compound & space group & case & theory & remark & result & experimental value \\
\hline
MgCrRh2 & P4/mmm & - & r2SCAN meta-GGA & - & bulk modulus K 152 GPa & - \\
MoCr4Ga & F-43m & - & PET-OMat-S (machine-learned potential) & - & bulk modulus K 223 GPa & - \\
FeMnLa3Sb3O14 & R-3m & - & DFT (PBEsol) & - & ΔH_f -2.23 eV atom⁻¹ & - \\
C4H6Cl10Si4 & P-1 & - & HSE06+D3(BJ) & without LO-TO splitting & top zone-centre optical mode 3103 cm⁻¹ & - \\
HfSn2Se6 & R-3 & +1% biaxial strain in the (0001) plane & HSE06+D3 & - & calculated E_g 0.90 eV & - \\
InAlSi2S6 & P312 & - & PBEsol+D3 & - & G_Hill 24.88 GPa; polycrystalline Young's modulus (Hill) 62.80 GPa; second-order elastic constant C11 147.2 GPa; second-order elastic constant C12 40.68 GPa; second-order elastic constant C13 11.65 GPa & - \\
NiTiY & Pnma & - & SevenNet-l3i5 (machine-learned potential) & doubtful: it relaxed to a cell whose proportions differ from the given one's by over 8% & softest optical mode frequency at q = 0 (negative if unstable) 63.84 cm⁻¹ & - \\
WCuO3F2 & P21/m & P = 16 GPa & CAM-B3LYP & - & maximum local spin moment 0.807 μB & - \\
Zn2Hg2CdTe5 & R3m & - & r2SCAN meta-GGA & - & D_calc 6.528 g/cm3; average nearest-neighbour interatomic distance 2.739 angstrom; lattice constant a 4.503 angstrom; lattice parameter c 55.74 angstrom; mean bond length between the Te site and its 4 nearest neighbours 2.769 angstrom & - \\
cyclodecasulfur (elemental sulfur) & C2/c & - & SOGGA & - & calculated E_g 1.78 eV & S (Fddd): band gap 2.5 eV \\
LaKO2 & P63/mmc & P = 10 GPa & HSE06 hybrid DFT & - & cell volume per atom 16.7 Å³/atom & LaKO2 (R-3m) at ambient pressure: volume 18.49 Å³/atom (diffraction) \\
Ca2MnSbO6 & C2/m & +3.6% shear strain between [001] and [010] & DFT-LDA & not the ground state & magnetic moment 0.40 μB/atom & - \\
Lu4NO3 & Pm-3m & - & r2SCAN+rVV10 & - & electronic density of states near the Fermi level (within about 0.2 eV) 0.294 states/eV per atom & - \\
trirutile-type Bi2MgO6 & - & +2% biaxial strain in (001), no Poisson relaxation & MACE-MPA-0 (machine-learned potential) & - & elastic strain energy 7.316 meV atom⁻¹; half-trace of the in-plane stress tensor (compression negative) 4.130 GPa & - \\
Ta2LuYN4O2 & Fmm2 & - & DFT (PBEsol) & - & lowest photon energy hν with α ≥ 10 μm⁻¹ 1.694 eV; reflectance R at λ = 589 nm 33.60 %; optical constant n at 589 nm 3.586; optical constant k at λ = 589 nm 0.755; optical constant n at 193 nm 2.061; optical constant k at λ = 193 nm 1.589 & - \\
argon & Im-3m & P = 2 GPa & r2SCAN+D3(BJ) & - & calculated smallest direct gap 9.908 eV & Ar (Fm-3m) at ambient pressure: band gap 14.16 eV (limit of the j=3/2 exciton series) \\
niobium digermanide & I4/mmm & -0.75% biaxial strain parallel to (001) & MACE-MPA-0 (machine-learned potential) & - & cell volume per atom 16.5 Å³/atom & - \\
ε-bismuth sesquioxide & - & -1.2% biaxial strain parallel to (001) & r2SCAN meta-GGA & - & calculated smallest direct gap 2.634 eV & unstrained Bi2O3 (β, tetragonal, P-421c): band gap 2.58 eV \\
TiPd3SiGe & P-6m2 & - & DFT (PBEsol) & - & cell volume per atom 14.5 Å³/atom & - \\
PdK2S2 & Cmc21 & - & r2SCAN meta-GGA & - & lattice constant a 3.624 angstrom; unit cell dimension b 11.57 angstrom; lattice parameter c 11.88 angstrom; D_calc 3.316 g/cm3; average nearest-neighbour interatomic distance 2.700 angstrom & - \\
Ti2N2S & P-3m1 & - & MACE-MPA-0 (machine-learned potential) & - & second-order elastic constant C44 67.37 GPa; ν (Hill average) 0.332; polycrystalline longitudinal elastic wave velocity v_l 7.061 km s⁻¹; transverse elastic wave velocity in the polycrystal 3.540 km s⁻¹; Debye temperature from elastic constants 512.9 K & - \\
Al4In3AsSb6 & R3m & - & DFT (PBEsol) & - & ΔH_f -0.10 eV atom⁻¹ & - \\
Ni2CoFe & Pmmm & - & r2SCAN meta-GGA & - & magnetic moment 1.52 μB/atom & - \\
PdNbNO & P4/nmm & - & LDA (VWN) & - & electronic density of states near the Fermi level (within about 0.2 eV) 0.556 states/eV per atom & - \\
Mg3BeS2Se2 & R3m & -2.25% biaxial strain in (10-10), no Poisson relaxation & HSE06 hybrid DFT & - & calculated E_g 3.68 eV & - \\
CoFeSe & P-3m1 & - & DFT-LDA & - & magnetic moment 0.97 μB/atom & - \\
Ag7Al3 & C2/m & +1.5% shear strain between [001] and [010] & SevenNet-l3i5 (machine-learned potential) & - & elastic strain energy 0.208 meV atom⁻¹; shear stress τ 0.257 GPa & - \\
Rh7Ag & Fm-3m & - & optB86b-vdW & - & electronic density of states near the Fermi level (within about 0.2 eV) 1.604 states/eV per atom & - \\
WTeO6 & P4/mmm & - & TPSS & doubtful: it includes the strain energy of another functional's geometry & ΔH_f -1.37 eV atom⁻¹ & - \\
C22H4F8O2 & P-1 & P = 6 GPa & PET-MAD-S 1.6+D3(BJ) (machine-learned potential) & without LO-TO splitting & top zone-centre optical mode 3304 cm⁻¹ & - \\
RuCrV4 & P4/mmm & fixed V4WRu cell & r2SCAN meta-GGA & - & average nearest-neighbour interatomic distance 2.595 angstrom; mean bond length between the Cr site and its 8 nearest neighbours 2.567 angstrom & - \\
Hg2Mg3STe4 & R3m & ε_[1-100] = +3%, uniaxial & AM05 & - & calculated E_g 0.30 eV & - \\